Computed values

formula  symmetry  system  theory  result  experiment
Sc6Au5Cd  Cmmm, #65  (010) surface  r2SCAN  surface energy 1.21 J/m2  -
Ti3Co5  Cmmm, #65  -  r2SCAN  net moment 0.64 μB/atom  -
Ag2NiO2  C2/m, #12  -  r2SCAN  volume 11.9 Å³/atom  volume 11.82 Å³/atom (diffraction)
LiAlSi  F-43m, #216  -  r2SCAN  bulk modulus 67 GPa  -